Benchmark for LiTbP4O12 (C2/c)

Volume: calculated: r2SCAN 12.3 Å³/atom | measured: 12.45 Å³/atom (293 K, diffraction)